GaAl2B2N5 (space group R3m, no. 160), under uniaxial strain of -3.6% in the [0001] direction | DFT (r2SCAN) | calculated minimum vertical band gap 4.365 eV
CdZnTiSe4 (space group I-4) | DFT (PBEsol) | calculated minimum vertical band gap 1.296 eV
HfPtS2Se2 (space group Pm, no. 6) | HSE06@PBE | calculated minimum vertical band gap 1.491 eV
PtS (space group P42/mmc), -1.5% biaxial strain in the (100) plane | DFT (PBEsol) | calculated minimum vertical band gap 0.487 eV [experimental value: unstrained PtS (tetragonal, B17, P42/mmc): optical gap 0.8 eV (polycrystal)]
cubic perovskite BiAlO3, under 4 GPa | DFT (PBEsol) | calculated minimum vertical band gap 1.920 eV
InGaAsSb (space group Pmm2), at 1.5 GPa | mBJ | calculated minimum vertical band gap 0.209 eV
ordered PbS0.5Se0.5, two-dimensional crystal, both in-plane lattice constants changed by -1.5% | PBE0@PBE | calculated minimum vertical band gap 2.213 eV
ordered Ga0.5Al0.5Sb (space group P3m1, no. 156) | DFT (r2SCAN) | calculated minimum vertical band gap 0.794 eV
NaFeN (space group P63mc, no. 186) | hybrid DFT (HSE06) | calculated minimum vertical band gap 1.380 eV
tetragonal strontium carbide, under uniaxial strain of +2% in the [001] direction | HSE06@PBE | calculated minimum vertical band gap 3.725 eV
ScPb2TaO6 (space group Amm2, no. 38) | LAK | calculated minimum vertical band gap 3.567 eV
ordered Mg0.5Zn0.5S0.5Se0.5 (space group P3m1, no. 156), under 3 GPa | rev-vdW-DF2 | calculated minimum vertical band gap 1.950 eV
ordered In0.4Al0.6As (space group C2, no. 5), +1% equibiaxial strain in (001) | HSE06@PBE | calculated minimum vertical band gap 1.339 eV
Pb3CdS4 (space group R-3m, no. 166), +3% equibiaxial strain in (0001) | DFT (PBEsol) | calculated minimum vertical band gap 0.554 eV
GaBAs2 (space group R3m, no. 160) | DFT (PBEsol) | calculated minimum vertical band gap 0.348 eV
Sr2HfSnO6 (space group P4/mmm, no. 123), under 12 GPa | HSEsol | calculated minimum vertical band gap 6.423 eV
Rb2Hf2O5 (space group P4/mmm, no. 123) | DFT (r2SCAN) | calculated minimum vertical band gap 2.186 eV
ZrGeSi2O8 (space group P2/m, no. 10), ε_biax = +2% in the (100) plane, all other strains zero | DFT (LDA) | calculated minimum vertical band gap 1.220 eV
Au2WS4 (space group P-42m, no. 111), under uniaxial strain of -3% in the [110] direction | DFT (r2SCAN) | calculated minimum vertical band gap 1.000 eV
ordered Zr0.5Hf0.5O2 (space group R-3m, no. 166) | DFT (LDA) | calculated minimum vertical band gap 3.616 eV
ordered ScIn0.5Al0.5O3 (space group R3, no. 146), under 4 GPa | WC | calculated minimum vertical band gap 3.823 eV
ordered Na0.5Li0.5BiO3 (space group R3, no. 146), fixed NaLiNb2O6 cell | HSE06@PBE | calculated minimum vertical band gap 3.141 eV
CaZn3O4 (space group Amm2, no. 38) | PBE0@PBE | calculated minimum vertical band gap 3.647 eV
TiZr2O6 (space group Immm, no. 71), under 6 GPa | r2SCANh | calculated minimum vertical band gap 3.077 eV
Pb3Hf2SnO9 (space group Pm, no. 6) | hybrid DFT (HSE06) | calculated minimum vertical band gap 4.023 eV
GaBNP (space group P3m1), at 15 GPa | PBE0@PBE | calculated minimum vertical band gap 2.283 eV
Cd4Zn2SeS5 (space group P3m1, no. 156) | HSE06@PBE | calculated minimum vertical band gap 1.603 eV
alpha-germanium monosulfide | hybrid DFT (HSE06) | calculated minimum vertical band gap 1.825 eV [experimental value: smallest direct gap 1.6 eV (single crystal, room-temperature absorption)]
KLi2PS4 (space group I-42m, no. 121) | HSE06@PBE | calculated minimum vertical band gap 3.590 eV
rubidium tantalate (RbTaO3) (space group Amm2, no. 38) | GW (G0W0@PBE) | calculated minimum vertical band gap 4.353 eV
SnO2 (space group P3121), +1% biaxial strain in the (10-10) plane, other dimensions held | PBE0 | calculated minimum vertical band gap 4.183 eV [experimental value: unstrained SnO2 (P42/mnm): band gap 3.54 eV]
ordered In0.5Al0.5N (space group P3m1, no. 156) | SCAN | calculated minimum vertical band gap 1.308 eV [experimental value: In0.5Al0.5N (alloy, wurtzite, P63mc): optical gap 2.56 eV (film, sputtered on sapphire, degenerate n-type 10^20-10^21 cm-3, Burstein-Moss shifted)]